Computed values

Within AM05, zircon ScVO₄ (-1.2% axial strain in the [001] direction) is found to have a calculated electronic band gap of 2.73 eV. In the lab, unstrained ScVO4 (I41/amd) shows an optical gap of 3.49 eV (77 K, lowest band of the luminescence excitation spectrum). Within PBEsol, TiPtPb in F-43m is found to have a VRH Poisson's ratio of 0.347, a polycrystalline longitudinal sound velocity of 4.032 km s⁻¹, a speed of sound (shear waves, polycrystal) of 1.950 km s⁻¹ and a Debye temperature from elastic constants of 238.7 K.